SnPb in I-4m2, #119, at 2 gigapascals by DFT (PBE) => volume per atom 30 Å³ per atom
Al8WTaTi2 in Imm2, #44, +0.75% [100] uniaxial strain by PET-OMat-S (machine-learned potential) => volume per atom 16 Å³ per atom
Ta4HfC2N3 in R3m, #160, at 8 gigapascals by DFT (PBE) => near-Fermi-level density of states (DOS, window half-width ≈ 0.2 eV) 0.285 states/eV per atom
BiSb7Te12 in R3m, #160, +2% equibiaxial strain in (0001) by PBE+D3(BJ) => volume per atom 32 Å³ per atom
hexagonal NiTe by MACE-MPA-0 (machine-learned potential) => volume per atom 19 Å³ per atom; vs measured: volume 18.15 Å³/atom (diffraction)
SnGe in P63/mmc, #194 by DFT (PBE) (remark: doubtful) => near-Fermi-level density of states (DOS, window half-width ≈ 0.2 eV) 0.496 states/eV per atom, relative total energy (F222 phase taken as zero) 32.96 meV/atom
LiYAgP2 in Pmmm, -1% uniaxial strain along [010] by DFT (r2SCAN) => theoretical band gap E_g 0.0 eV
C5SnN8 in I-4, #82 by PET-OMat-S (machine-learned potential) (remark: without LO-TO splitting) => highest phonon wavenumber at q = 0 (without LO–TO splitting) 1494 cm^-1
SnSSe in Cm, #8, -2% equibiaxial strain in (001) by PET-OMat-S+D3(BJ) (machine-learned potential) => volume per atom 24 Å³ per atom
SnGe3S2Se2 in Pm, #6, -2.4% [010] uniaxial strain by rev-vdW-DF2 (remark: doubtful) => electron effective mass 0.39 mₑ
Pb2SSe in R-3m, #166, +3% equibiaxial strain in (0001) by DFT (PBEsol) => E_strain 11.15 meV/atom, mean in-plane stress σ_∥ (positive = tensile) 2.176 GPa
VTaH in Cm, #8, (001) plane strained biaxially by -3%, remaining dimensions unchanged by optB88-vdW => near-Fermi-level density of states (DOS, window half-width ≈ 0.2 eV) 0.597 states/eV per atom, mean carrier speed at the Fermi energy 4.562 10⁵ m/s, E_strain 30.28 meV/atom, mean in-plane stress σ_∥ (positive = tensile) -15.06 GPa